First-principles data

Compound & Space group & Theory & Result & experiment \\
\hline
orthorhombic rubidium difluoroiodate & No. 29 & r2SCAN, of the electrons alone, at long wavelengths & optical anisotropy Δn 0.075; refractive index 1.644 & - \\
LiW2N4H3 & R3m & HSE06 with spin-orbit coupling & HSE06 spin-splitting energy ΔE at the CBM 37 meV; HSE06 band-gap energy (SOC included) 1.33 eV; HSE06 spin splitting at the valence band maximum 482 meV; direct–fundamental bandgap difference ΔE$_{g}$ in HSE06 with SOC 0.25 eV; HSE06 VBM valley splitting 482 meV & - \\
Tl3In2Cl7 & R3 & HSE06 & calculated minimum vertical gap between the valence and conduction bands 3.43 eV & - \\
tetragonal CaLaNiH$_{5}$ & No. 107 & r2SCAN & average volume per atom 11 A^3/atom & - \\
PtBeZn & F-43m & r2SCAN & magnetic moment 0.0 μB/atom & - \\
rhombohedral GaGeSiP & No. 160 & HSE06 & magnetic moment 0.0 μB/atom & - \\
trigonal Cu$_{2}$AgAu$_{7}$AlO$_{2}$ & No. 156 & r2SCAN+rVV10 & crystallographic density D$_{x}$ 14.67 g/cm3; N(E$_{F}$) 0.204 per eV per atom & - \\
AcInSb2 & Cmcm & r2SCAN & crystallographic density D$_{x}$ 7.22 g/cm3; E$_{coh}$ per atom 3.57 eV atom⁻¹; N(E$_{F}$) 0.237 per eV per atom & - \\
RbBa2Ge2Cl & Cmmm & r2SCAN & E$_{f}$ -1.2 eV atom⁻¹ & - \\
monoclinic KBiO$_{2}$ & No. 15 & HSE06 & calculated electronic band gap 2.7 eV & - \\
spinel trisilicon tetranitride & - & HSE06 & calculated electronic band gap 4.8 eV & band gap 4.8 eV (cubic spinel, powder, soft X-ray absorption and emission spectroscopy) \\
orthorhombic MgRhIr$_{2}$ & No. 44 & r2SCAN & magnetic moment 0.0 μB/atom & - \\
LuTeI & Pmmn & r2SCAN+rVV10 & calculated electronic band gap 1.6 eV & - \\
HoMo6Se8 & R-3 & r2SCAN+rVV10 & E$_{f}$ -0.8 eV atom⁻¹ & - \\
CsY(CN2)F2 & P4/nmm & r2SCAN & average volume per atom 20 A^3/atom & - \\
orthorhombic ZnNb$_{2}$S$_{4}$ & No. 26 & r2SCAN+rVV10 & magnetic moment 0.0 μB/atom & - \\